With r²SCAN, we obtain for a magnesium dopant on a bismuth site in tetragonal Bi₂O₂Te (I4/mmm, No. 139) (Mg doping level: 10%) a unit cell dimension a of 3.948 Å, a unit-cell parameter c of 13.01 Å, an average nearest-neighbor distance at the 4-coordinate dopant site of 2.053 Å and a volumetric strain based on volume per atom of -0.340 %. Calculations on monoclinic HfLa₂O₅ (C2/c, No. 15) with HSE06 yield a unit cell dimension a of 11.73 Å, a b lattice parameter of 5.611 Å and a unit-cell parameter c of 7.868 Å. Calculations on BeZnTe2 (I-42d) with r²SCAN yield a unit cell dimension a of 5.902 Å and a unit-cell parameter c of 11.68 Å. With r²SCAN, we obtain for an antimony dopant on a tungsten site in hexagonal Al₅W (P6₃22, No. 182) (substituted fraction x = 1/8) a unit cell dimension a of 4.896 Å, a unit-cell parameter c of 8.946 Å, an average nearest-neighbor distance at the 12-coordinate dopant site of 2.916 Å and a volumetric strain based on volume per atom of 2.435 %. Calculations on fcc Co with r²SCAN yield a unit cell dimension a of 3.511 Å, a crystal density of 9.043 g/cc, a nearest-neighbor distance averaged over all atoms of 2.483 Å and an average distance from Co to its 12 nearest neighbors of 2.483 Å. In the lab, it shows a = 3.544 Å (β, fcc, 298 K) and a density of 8.8 g/cm³ (fcc, 298 K). Calculations on orthorhombic ZnAu₄Ge (Fddd, No. 70) with PBEsol yield a unit cell dimension a of 6.262 Å, a b lattice parameter of 9.050 Å, a unit-cell parameter c of 14.70 Å, a crystal density of 14.77 g/cc, a nearest-neighbor distance averaged over all atoms of 2.669 Å and a shortest nearest-neighbor distance of 2.667 Å. With r²SCAN, we obtain for tetragonal IrRu₂Hf₃ (P4/mmm, No. 123) a unit cell dimension a of 3.268 Å, a unit-cell parameter c of 9.573 Å, a crystal density of 15.11 g/cc, a nearest-neighbor distance averaged over all atoms of 2.806 Å and a shortest nearest-neighbor distance of 2.804 Å. Calculations on trigonal BiTa₂K₃O₉ (P-3m1, No. 164) with r²SCAN yield a unit cell dimension a of 5.725 Å and a unit-cell parameter c of 7.018 Å. Calculations on a nitrogen dopant on a carbon site (site 2 of 2) in tetragonal W₄C₃ (I4/mmm, No. 139) (substituted fraction x = 1/15) with r²SCAN yield a unit cell dimension a of 4.315 Å, a unit-cell parameter c of 8.478 Å, an average nearest-neighbor distance at the 6-coordinate dopant site of 2.218 Å and a volumetric strain based on volume per atom of -0.128 %. Calculations on orthorhombic Ga₃Pd (Cmcm, No. 63) with r²SCAN yield a unit cell dimension a of 3.510 Å, a b lattice parameter of 8.991 Å, a unit-cell parameter c of 8.368 Å, a crystal density of 7.937 g/cc, a nearest-neighbor distance averaged over all atoms of 2.536 Å and a shortest nearest-neighbor distance of 2.524 Å. Calculations on a gold dopant on a nickel site in trigonal Ni₂Pt₇ (P-31m, No. 162) (substituted fraction x = 1/6) with r²SCAN yield a unit cell dimension a of 4.775 Å, a unit-cell parameter c of 6.730 Å, an average nearest-neighbor distance at the 12-coordinate dopant site of 2.767 Å and a volumetric strain based on volume per atom of 1.427 %. With r²SCAN, we obtain for a cesium dopant on a barium site in orthorhombic BaTeS₃ (Pnma, No. 62) (substituted fraction x = 1/8) a unit cell dimension a of 7.615 Å, a b lattice parameter of 6.987 Å, a unit-cell parameter c of 11.10 Å, an average nearest-neighbor distance at the 9-coordinate dopant site of 3.608 Å and a volumetric strain based on volume per atom of 1.480 %. With HSE06, we obtain for orthorhombic Mg₂Pb₃Se₂Te₃ (Immm, No. 71) a unit cell dimension a of 4.230 Å, a b lattice parameter of 6.335 Å, a unit-cell parameter c of 21.83 Å, a crystal density of 6.875 g/cc, a nearest-neighbor distance averaged over all atoms of 2.925 Å and an average distance from Pb to its 6 nearest neighbors of 3.177 Å. Calculations on a nitrogen dopant on an oxygen site (next to 1 Mo, 1 Ti and 1 V) in orthorhombic MoTiV₂O₈ (Immm, No. 71) (substituted fraction x = 1/24) with r²SCAN yield a unit cell dimension a of 5.873 Å, a b lattice parameter of 6.479 Å, a unit-cell parameter c of 6.569 Å, an average nearest-neighbor distance at the 3-coordinate dopant site of 1.963 Å and a volumetric strain based on volume per atom of 0.622 %. With r²SCAN, we obtain for a two-dimensional crystal of ReZrS₄ a unit cell dimension a of 6.778 Å, a b lattice parameter of 11.95 Å and a geometric thickness (center to center of the outermost atoms) of 3.235 Å. Calculations on a molybdenum dopant on a vanadium site (next to 8 V) in cubic CoV₇ (Im-3m, No. 229) (substituted fraction x = 1/28) with r²SCAN yield a unit cell dimension a of 5.888 Å, an average nearest-neighbor distance at the 8-coordinate dopant site of 2.561 Å and a volumetric strain based on volume per atom of 0.586 %. With r²SCAN, we obtain for Fe3Co (I4/mmm) a unit cell dimension a of 4.018 Å and a unit-cell parameter c of 11.36 Å. With PBEsol, we obtain for a two-dimensional crystal of SnPdSe₄ a unit cell dimension a of 3.750 Å, a b lattice parameter of 6.444 Å and a geometric thickness (center to center of the outermost atoms) of 3.015 Å. Calculations on Ba2SrCa (P4mm) with r²SCAN yield a unit cell dimension a of 4.977 Å and a unit-cell parameter c of 9.240 Å. With r²SCAN, we obtain for orthorhombic Ag₂MgTeSe₄ (Imma, No. 74) a unit cell dimension a of 7.915 Å, a b lattice parameter of 8.049 Å and a unit-cell parameter c of 11.26 Å. With r²SCAN, we obtain for trigonal Mo₃TiC₂N₂ (P3m1, No. 156) a unit cell dimension a of 2.892 Å and a unit-cell parameter c of 11.25 Å. Calculations on a gallium dopant on a silicon site (site 8 of 8) in monoclinic Ti₃W₂Hf₃Si₈ (Pm, No. 6) (substituted fraction x = 1/16) with r²SCAN yield a unit cell dimension a of 6.542 Å, a b lattice parameter of 3.733 Å, a unit-cell parameter c of 10.09 Å, an average nearest-neighbor distance at the 9-coordinate dopant site of 2.653 Å and a volumetric strain based on volume per atom of 0.545 %. Calculations on Co substituting for Rh (12-fold site) in Rh3CuGa4 (C2/m) (1 in 12) with r²SCAN yield a unit cell dimension a of 5.686 Å, a b lattice parameter of 5.681 Å, a unit-cell parameter c of 7.251 Å, an average nearest-neighbor distance at the 12-coordinate dopant site of 2.643 Å and a volumetric strain based on volume per atom of -0.984 %. Calculations on monoclinic MoLiRbO₄ (Cc, No. 9) with r²SCAN yield a unit cell dimension a of 9.717 Å, a b lattice parameter of 5.669 Å and a unit-cell parameter c of 10.03 Å. With PBEsol, we obtain for Cr substituting for Mn in MnCoB2 (Pmc21) (25% Cr) a unit cell dimension a of 2.962 Å, a b lattice parameter of 3.970 Å, a unit-cell parameter c of 5.305 Å, an average nearest-neighbor distance at the 7-coordinate dopant site of 2.144 Å and a volumetric strain based on volume per atom of -0.187 %. With r²SCAN, we obtain for beta-AlCuCl₄ a unit cell dimension a of 12.73 Å, a b lattice parameter of 7.599 Å and a unit-cell parameter c of 6.113 Å. In the lab, it shows a = 12.839, b = 7.646, c = 6.126 Å (293 K, diffraction, on the paper's own axes). Calculations on orthorhombic Zn₅Ag₂Ru (Fmmm, No. 69) with r²SCAN yield a unit cell dimension a of 5.524 Å, a b lattice parameter of 5.526 Å and a unit-cell parameter c of 15.19 Å. Calculations on a titanium dopant on a rhodium site in tetragonal Rh₂CuSe₄ (I4₁/amd, No. 141) (substituted fraction x = 1/8) with r²SCAN yield a unit cell dimension a of 7.295 Å, a unit-cell parameter c of 10.31 Å, an average nearest-neighbor distance at the 6-coordinate dopant site of 2.559 Å and a volumetric strain based on volume per atom of 0.168 %. With r²SCAN, we obtain for an antimony dopant on a niobium site in orthorhombic NbAg₃S₂Se₂ (Cmm2, No. 35) (substituted fraction x = 1/4) a unit cell dimension a of 8.551 Å, a b lattice parameter of 9.006 Å, a unit-cell parameter c of 6.207 Å, an average nearest-neighbor distance at the 4-coordinate dopant site of 2.425 Å and a volumetric strain based on volume per atom of 4.594 %. With r²SCAN, we obtain for a lead dopant on an aluminum site in orthorhombic AlYGeO₅ (Pbam, No. 55) (substituted fraction x = 1/4) a unit cell dimension a of 7.382 Å, a b lattice parameter of 8.448 Å, a unit-cell parameter c of 5.771 Å, an average nearest-neighbor distance at the 6-coordinate dopant site of 2.216 Å and a volumetric strain based on volume per atom of 6.262 %. With PBEsol, we obtain for V3Ni4Si4 (Immm) a unit cell dimension a of 3.604 Å, a b lattice parameter of 6.248 Å and a unit-cell parameter c of 11.74 Å. Calculations on cubic NiCdCs₂F₆ (Fm-3m, No. 225) with r²SCAN (remark: not the ground state) yield a unit cell dimension a of 8.633 Å.